Ag2AlBS4 (I-4) was studied in G0W0 from r²SCAN, with spin-orbit coupling where it matters, at 300 K, where its density-of-states mass of the electrons by G0W0 equals 0.24 mₑ. Within r2SCAN meta-GGA, the (10-14) surface of rhombohedral LaAlO3 (R-3c) is found to have an ionization potential of 6.4 eV. Zr2InS4 (No. 10) was studied in r²SCAN+rVV10, where its spin polarisation of the current, negative for the minority spin equals 0.00 %, its root-mean-square Fermi velocity equals 4.71 10⁵ m/s, its lowest plasma frequency of any direction equals 1.47 eV, its resistivity times mean free path equals 29.4 10⁻¹⁶ Ω m², its resistivity times mean free path, along the best axis equals 19.2 10⁻¹⁶ Ω m² and its resistivity times mean free path, along the worst axis equals 110.0 10⁻¹⁶ Ω m². AuK2P (No. 63) was studied in r2SCAN meta-GGA, where its volume equals 28 Å³ per atom. Measurements on AuK2P (Cmcm) find a volume of 27.90 Å³/atom (diffraction).